Simulation summary

MnP-type CoP(001) (13.7 Å thin film) was studied in MACE-MPA-0 (machine-learned potential), where its surface energy per unit area equals 1.63 J m⁻². Within r²SCAN, Ti-site Mo in trigonal HfTi₂N₃ (P-3m1) (12.5% Mo doping) is found to have a unit cell dimension a of 3.093 Å, a lattice parameter c of 7.450 Å, a mean dopant-site bond length (CN = 6) of 2.214 Å and a lattice volume change on a per-atom basis of 0.402 %. Within PET-MAD-S 1.6 (machine-learned potential), diamond cubic Si (Fd-3m) is found to have a volume of 20.2 Å3/atom. Measurements on it find a volume of 20.02 Å³/atom (300 K, diffraction). Cd-site Ag in wurtzite CdO (biaxial ε∥ = -1% on (0001), 12.5% Ag) was studied in PBEsol, where its unit cell dimension a equals 3.601 Å, its lattice parameter c equals 5.769 Å, its mean dopant-site bond length (CN = 4) equals 2.203 Å and its lattice volume change on a per-atom basis equals -0.217 %. Within PBE, cubic AgPb(110) (Pm-3m) (15.5 Å thin film) is found to have a mean nearest-neighbor separation of 3.078 Å, a geometric slab thickness excluding atomic radii of 13.41 Å and a minimum interatomic distance of 3.054 Å. Within PBEsol, Nb substituting for Lu in Lu2CoAl8 (Cmmm) (1 in 6) is found to have a unit cell dimension a of 5.824 Å, a cell length b of 5.821 Å, a lattice parameter c of 10.83 Å, a mean dopant-site bond length (CN = 12) of 2.873 Å and a lattice volume change on a per-atom basis of -1.938 %. monoclinic La₄N₃HF₂ (Pm) was studied in PBEsol, where its average distance from F to its 4 nearest neighbors equals 2.687 Å and its average distance from H to its 4 nearest neighbors equals 2.550 Å. A sheet of α-SnO (P4/nmm) (2 ML) was studied in LDA, where its VBM depth below vacuum equals 4.77 eV. Measurements on SnO (P4/nmm) find an ionisation energy of 4.65 eV (film, p-type, measured in air, photoelectron spectroscopy in air). Within WC, monoclinic Sc₄In₃AlN₈ (Cm) (remark: doubtful) is found to have an electron band mass of 0.44 m_0. rhombohedral ScInN₂ (R-3m) was studied in PBEsol, where its unit cell dimension a equals 3.235 Å, its lattice parameter c equals 31.40 Å, its volumetric mass density equals 6.575 g/cc, its mean nearest-neighbor separation equals 2.266 Å and its minimum interatomic distance equals 2.233 Å. A sheet of 1T-HfSe₂ (P-3m1) (2 ML) was studied in PBE+D3(BJ), where its mean nearest-neighbor separation equals 2.673 Å, its geometric thickness (center to center of the outermost atoms) equals 9.271 Å and its mean interlayer distance equals 6.103 Å. epsilon-Ag₃Sn(100) (Pmmn) (9.5 Å thin film) was studied in PBEsol, where its density of states within about 0.2 eV of the Fermi energy equals 0.271 states/eV per atom. wurtzite InN(10-10) (P6₃mc) (12.3 Å thin film) was studied in PBE+D3, where its VBM depth below vacuum equals 5.12 eV. The (100) surface of LuNi2B2C (I4/mmm) (3.5 Å film) was studied in r²SCAN, where its surface energy per unit area equals 2.41 J m⁻². Within r²SCAN, Se-site Br (next to 1 Hg and 3 Mg) in rhombohedral MgHgSe₂ (R3m) (1 out of 14) is found to have a unit cell dimension a of 4.333 Å, a lattice parameter c of 21.06 Å, a mean dopant-site bond length (CN = 4) of 2.927 Å and a lattice volume change on a per-atom basis of 2.429 %. Within PBE, a neutral Al vacancy (6-fold site) in monoclinic InGaAl₂O₆ (Cm) (30-atom host supercell) is found to have a mean outward displacement of first-shell atoms from the defect site of 0.313 Å and a largest displacement magnitude among host-lattice atoms of 0.518 Å.